Calculated properties

Ni7Al2Ge2 (P-6m2) | vdW-DF (remark: doubtful: it includes the strain energy of another functional's geometry) | formation energy per atom -0.3 eV per atom
ScY₂Al₂N₅ (R3m), at the lattice parameters of ScIn₂Al₂N₅ | PBE | theoretical bandgap 2.2 eV
Zn₂STe (R3m) | Stillinger-Weber (force field) | compression modulus 95 GPa
Y₂Si₃O₉ (P6₃/mcm) | LDA | theoretical E_g (direct) 4.752 eV
GaAlO₃ (R3̄c) | r2SCAN | theoretical bandgap 3.8 eV; vs expt.: GaAlO3 (alloy, R-3c): band gap 6.45 eV (film, XPS energy-loss onset)
alpha-alumina (R3̄c), -1.2% equibiaxial strain in (0001) | PBEsol (remark: doubtful) | directional harmonic mean hole mass ⟨1/m_h*⟩⁻¹ 1.263 m_e
Ga₄AlBSb₆ (Cm) | MACE-MPA-0 (machine-learned potential) | compression modulus 54 GPa
In2PAs (P-4m2) | PBE (remark: doubtful: the k-mesh, or the interpolation on it, may be too coarse) | G_Hill 23.50 GPa | VRH Young's modulus 61.53 GPa | elastic stiffness constant C11 86.38 GPa | elastic stiffness constant C12 33.03 GPa | VRH Poisson's ratio 0.309 | empirically predicted hardness H_V 3.549 GPa
ZrVN2 (P-3m1), -3% biaxial strain in the (0001) plane | r2SCAN | DOS within ~0.2 eV of E_F 0.588 states/eV per atom | ⟨v_F⟩ 3.664 10⁵ m/s
Ir₅B₄ (P6₃/mmc) | RPBE | DOS within ~0.4 eV of E_F 0.393 states/eV per atom
B27 titanium monosilicide | LDA | DOS within ~0.2 eV of E_F 0.300 states/eV per atom
Ta₂SSe₃ (Pm) | PBE+D3(BJ) | cell volume per atom 21 Å³/atom
NbWMoSi6 (Imm2), at 8 GPa | MACE-MPA-0 (machine-learned potential) | cell volume per atom 13 Å³/atom
germanium carbide (GeC) (R3̄m) | PBE | theoretical E_g (direct) 1.576 eV
Cd₃HgTe₄ (Cm), +1% equibiaxial strain in (100) | PBEsol | cell volume per atom 35 Å³/atom
Sn₄S₅Se₂Te (Cm), +2.25% equibiaxial strain in (001) | r2SCAN | strain-induced change in total energy 7.350 meV per atom | average in-plane normal stress (+ tensile, − compressive) 1.985 GPa
wurtzite MgS (P63mc) | GW (G0W0 from PBE) | theoretical E_g (direct) 5.106 eV
Pb₂BiTaO₆ (Amm2), -0.75% equibiaxial strain in (001) | PBE | theoretical bandgap 1.5 eV
TaIrCo₂ (P4/mmm), P = 10 GPa | PBEsol+SOC | DOS within ~0.2 eV of E_F 0.769 states/eV per atom | ⟨v_F⟩ 3.181 10⁵ m/s
FeNi3ZnAl3 (P4mm) | SCAN | DOS within ~0.2 eV of E_F 0.454 states/eV per atom
HfSeTe, 2D slab | PBE | cell parameter a 3.857 Å | average distance from each atom to its closest neighbor 2.752 Å | thickness d from the bottommost to the topmost atom 3.350 Å | minimum first-shell distance around Hf 2.675 Å | longest Hf bond length in the first coordination shell 2.907 Å
niobium nitride (NbN) (Fm3̄m) | PBEsol | compression modulus 334 GPa; vs expt.: bulk modulus 319 GPa (on a polycrystal)
Cd₃Hg₃SeTe₅ (Cm) | PBEsol | average nearest-neighbor distance at the 4-coordinate Hg site 2.782 Å
CoNi₄Si₁₀ (C2/m), -0.5% equibiaxial strain in (001) | PBE | theoretical bandgap 0.0 eV
Pt3PdGe2Si2 (Pm), -1.6% uniaxial strain along [100] | r²SCAN+rVV10 | DOS within ~0.2 eV of E_F 0.235 states/eV per atom
Ru₅Si₃ (Pbam) | PET-OMat-S (machine-learned potential) | cell volume per atom 13 Å³/atom
Ca₂RuSnO₆ (I4/m), at the lattice parameters of Sr₂RuSnO₆ | PBE | total magnetic moment per atom 0.2 μB/atom
Ga₂TeS (R3̄m) | PBE | mass density 5.615 g cm⁻³ | average distance from each atom to its closest neighbor 2.762 Å | cell parameter a 3.967 Å | c lattice constant 19.47 Å | average nearest-neighbor distance at the 6-coordinate Ga site 2.810 Å
MnP-type platinum silicide, -2.25% equibiaxial strain in (010) | PW91 | theoretical bandgap 0.0 eV; vs expt.: unstrained PtSi (B31, Pnma): band gap 0 eV (a metal, no gap)
TaHf₅C₄Si₂ (P3̄m1) | LAK | theoretical bandgap 0.0 eV
TaReSe₃Te (P3m1), P = 6 GPa | PBE | total magnetic moment per atom 0.0 μB/atom
CsRbMg₂F₆ (P6̄m2) | LDA | cell volume per atom 16 Å³/atom